Computed values

When orthorhombic PdSi is calculated with SevenNet-0 (machine-learned potential) (remark: doubtful: it relaxed to a cell whose proportions differ from the given one's by over 8%), the mean atomic volume is 14.8 Å³ per atom. In the lab, it shows a volume of 14.65 Å³/atom (diffraction).